Formula	Symmetry	experiment	Functional	Remark	Formation energy per atom [eV atom⁻¹]
LuAlNb2O8	Cm	-	rev-vdW-DF2	doubtful: it includes the strain energy of another functional's geometry	-3.00
ScRuGa	Cmcm, no. 63	-	r2SCAN+SOC	-	-0.61
CaLaTi₄Ir₆	I4/mmm, no. 139	-	vdW-DF	doubtful: it includes the strain energy of another functional's geometry	-0.81
Ti₃Zn₂Al	P4/mmm, no. 123	-	PET-OMat-S (machine-learned potential)	-	-0.28
Nb₂W₃Ta₄	P3̄m1, no. 164	-	SevenNet-0 (machine-learned potential)	-	-0.15
SrMo2Si2C	P4/mmm	-	PET-OMAD-S (machine-learned potential)	-	-0.33
HgZnSSe	Cm	-	optB88-vdW	doubtful: it includes the strain energy of another functional's geometry	-0.45
GeIn₄STe₆	P3̄m1, no. 164	-	r2SCAN+rVV10	-	-0.34
Na3CrH6	R-3	-	PBEsol	-	-0.15
SrAg₃AlGa	P6₃/mmc, no. 194	-	SCAN+rVV10	-	-0.29
CdAlSbSe	R3m, no. 160	-	MACE-MPA-0+D3(BJ) (machine-learned potential)	-	-0.36
Sc₂Co₃Ir	R3̄m, no. 166	-	SevenNet-l3i5 (machine-learned potential)	-	-0.53
ZrNbAl4	F-43m	-	PET-OMat-S (machine-learned potential)	-	-0.42
Rh3P3I5F	P31m	-	rVV10	-	-0.64
ScTiRe₄	F4̄3m, no. 216	-	PET-OMat-S (machine-learned potential)	-	-0.22
ordered Ga₂.₅Al₀.₅N₂As	P3m1, no. 156	-	PBEsol	-	-0.29
ScSi	Pnma	-	MACE-MPA-0 (machine-learned potential)	-	-0.82
Zn5Tl2S8	I-4m2	-	PET-OMat-S (machine-learned potential)	-	-0.55
ScAg	Cmcm, no. 63	ScAg (Pm-3m): formation enthalpy = -52.5 kJ/mol	AM05	-	-0.24
Mg2Ge4Te3Se3	Cm	-	PBEsol	-	-0.41
TiInSn	Cmcm, no. 63	-	PBEsol	-	-0.22
Sc₂GeN	P6₃/mmc, no. 194	-	r2SCAN	-	-1.46
ZrIr2Li	P4/mmm	-	LAK	-	-0.64
In₄Sb₃Se	Pmm2, no. 25	-	PBEsol	-	-0.08